## IrNi3B2, (100) film, about 11 Å thick ({111} on the underlying cubic axes), with Co for the outermost Ir
EV93 results
magnetization M: 0.1 μB/atom

## Ba2O8Zr3(110) surface (space group No. 12), 11.5 Å thick film
r2SCAN meta-GGA results
calculated E_g^dir: 4.379 eV

## NiPo (space group No. 194)
DFT (PBEsol) results
mean atomic volume: 20 Å3/atom

## Fe3La2(10-10) surface (space group No. 164), 3.5 Å thick film
r2SCAN meta-GGA results
remark: doubtful: it includes the strain energy of another functional's geometry
specific surface energy: 1.3 J/m^2

## AsBaFMg (space group No. 129)
r2SCAN meta-GGA results
cell length a: 4.397 Å
cell parameter along the c axis: 9.605 Å
measured: a = 4.386, c = 9.592 Å (LaOAgS-type (1111) tetragonal, 293 K, powder XRD)

## Cl6Li2RbY (space group No. 148), neutral native lithium interstitial (Li_i), 40-atom host supercell
r2SCAN meta-GGA results
total spin magnetic moment of the cell: 1 Bohr magnetons
maximum site-projected spin moment: 0.165 Bohr magnetons

## beta-MoO4Zn
vdW-DF3-opt1 results
calculated max. energy gap near E_F: 2.176 eV
calculated energy gap between occupied and unoccupied states: 2.176 eV
measured: optical gap = 3.17 eV (at an unstated temperature, by optical absorption, on a powder of microcrystals)

## Cu2MnTi6V6 (space group No. 69)
HISS results
DOS near E_F (about ±0.4 eV): 0.798 states/eV per atom

## Ta2WGe3Si3 (space group C2), (001) surface, 6.6 Å film
optB88-vdW results
DOS near E_F (about ±0.2 eV): 0.699 states/eV per atom

## InN3ScY (space group No. 59)
PET-OMat-S (machine-learned potential) results
E_form: -1.1 eV per atom

## Co4Ni3(100) surface (space group No. 71), 3.6 Å thick film
SevenNet-l3i5 (machine-learned potential) results
specific surface energy: 2.5 J/m^2

## W5RuIr4 (space group P4/mmm), (110) surface, 7.8 Å film
HSE06 hybrid DFT results
calculated band gap E_g: 0.0 eV

## Cd3S2Te (space group No. 156), neutral cadmium vacancy (V_Cd) (next to 4 S), 24-atom cell, chemical potentials of the pure elements
SevenNet-0+D3(BJ) (machine-learned potential) results
ΔE_f: 2.8 eV

## GaTi6Zn (space group No. 123), neutral zinc-on-titanium antisite defect (Zn_Ti) (next to 4 Ga and 8 Ti), 32-atom host supercell
MS1 results
DOS near E_F (about ±0.4 eV): 1.076 states/eV per atom

## HfSSe (space group No. 12), 2D form, 1L
vdW-DF-cx results
valence band maximum below the vacuum level: 5.9 eV

## Ga2Si2O7 (space group P21/c)
SevenNet-l3i5 (machine-learned potential) results
lowest Γ-point phonon frequency excluding acoustic modes (imaginary reported as negative): 95.90 1/cm